| formula | space group | system | theory | remark | result | experiment |
|---|---|---|---|---|---|---|
| TiCrCSi | R3m | - | LAK | - | density of states within about 0.2 eV of the Fermi level 0.885 states/eV per atom; mean Fermi velocity 2.472 10⁵ m/s | - |
| MgRh6P4 | P-6m2 | - | DFT-r2SCAN | - | density of states within about 0.4 eV of the Fermi level 0.425 states/eV per atom | - |
| Hf3SiO8 | Immm | Imm2 order | DFT-HSE06 | - | computed band gap 4.4 eV | - |
| Al1 In5 P1 Sb5 | Cm, No. 8 | +1% uniaxial strain along [100] | MACE-MPA-0 (machine-learned potential) | - | volume 33 Å³/atom | - |
| N4 Pb1 Si2 | I$\bar{4}$2d, No. 122 | on the lattice of GeSi2N4 | DFT-PBE | - | static dielectric constant 22 | - |
| TaRu | P4/mmm | +1% biaxial strain in the (110) plane | DFT-PBEsol | - | strain normal to the (110) plane -1.197 % | - |
| Li1 Mg1 P1 | P$\bar{6}$2m, No. 189 | - | DFT-PBEsol | doubtful: the gap is so narrow that the bands may be inverted | mean electron effective mass 0.30 m_e | - |
| Al4 As1 Sb3 | Cm, No. 8 | -1.5% biaxial strain in the (010) plane | GLLB-SC | - | hole mass (harmonic mean over directions) 0.244 m_e | - |
| Cl6 Cs2 Ta1 | Fm$\bar{3}$m, No. 225 | - | DFT-PBE | - | density 3.694 g/cm³; mean distance to the nearest neighbour 2.719 Å; lattice constant a 10.59 Å; mean distance from the Ta site to its 6 nearest neighbours 2.425 Å | a = 10.32 Å (K2PtCl6 type) |
| LuScTa2O8 | Cm | - | DFT-r2SCAN | - | hole mass (harmonic mean over directions) 7.222 m_e | - |
| As2Te2Se | R3m | on the lattice of As2Te2S | PBE+D3(BJ) | - | bulk modulus 70 GPa | - |
| Hf1 Sn1 Te8 Zr2 | P2/m, No. 10 | - | WC | - | density of states within about 0.4 eV of the Fermi level 0.425 states/eV per atom | - |
| Ba1 K1 Nb1 O6 Zr1 | F$\bar{4}$3m, No. 216 | - | MACE-MPA-0 (machine-learned potential) | without LO-TO splitting | highest zone-center phonon frequency 791 cm-1 | - |
| LiZnPO4 | I-4 | +2% uniaxial strain along [001] | GW (G0W0 from PBE) | - | computed band gap 7.0 eV | - |
| Ga4 In1 P5 | Imm2, No. 44 | +4.5% uniaxial strain along [100], other dimensions held | WC | - | hole mass (harmonic mean over directions) 0.164 m_e | - |
| Al1 Bi1 O6 Sc2 | R3, No. 146 | +2% uniaxial strain along [0001] | SevenNet-0 (machine-learned potential) | - | volume 12 Å³/atom | - |
| C1 Si1 | P6$_3$/mmc, No. 194 | +2% uniaxial strain along [11-20], other dimensions held | DFT-PBE | without LO-TO splitting | highest zone-center phonon frequency 757 cm-1 | unstrained C1 Si1 (3-layer polytype, F-43m): highest zone-centre phonon = 795 cm⁻¹ (Raman) |
| Al4 Ni1 Ru1 | R$\bar{3}$m, No. 166 | - | SCAN | - | density of states within about 0.2 eV of the Fermi level 0.534 states/eV per atom | - |
| Bi2 Br1 Cl1 Mg4 | P2/m, No. 10 | - | DFT (LDA) | doubtful: the cells may differ in a second way, such as a distortion that only some of them made, so their differences needn't come from the stated change | computed band gap 0.5 eV | - |
| Ga4 S1 Se1 Te2 | P3m1, No. 156 | - | HSE06@PBE | - | computed band gap 0.6 eV | - |
| Ge4 Se5 Sn1 | Cm, No. 8 | -2% biaxial strain in the (001) plane | DFT-PBEsol | - | energy relative to the unstrained cell 5.731 meV/atom; mean in-plane stress, positive in tension -1.992 GPa | - |
| La4Hf3O12 | R-3 | on the lattice of La4Ti3O12 | DFT-PBE | - | mean electron effective mass 1.40 m_e | - |
| Mo6CoIr | Pm-3 | -0.75% biaxial strain in the (111) plane | DFT-PBE | - | density of states within about 0.2 eV of the Fermi level 1.224 states/eV per atom; spin polarisation near the Fermi level -11.35 %; largest spin moment on one atom 1.158 μB; energy relative to the unstrained cell 2.020 meV/atom; mean in-plane stress, positive in tension -2.688 GPa | - |
| Ag1 Au3 C8 | Amm2, No. 38 | on the lattice of AgAu3O8 | DFT (LDA) | - | density of states within about 0.4 eV of the Fermi level 0.454 states/eV per atom | - |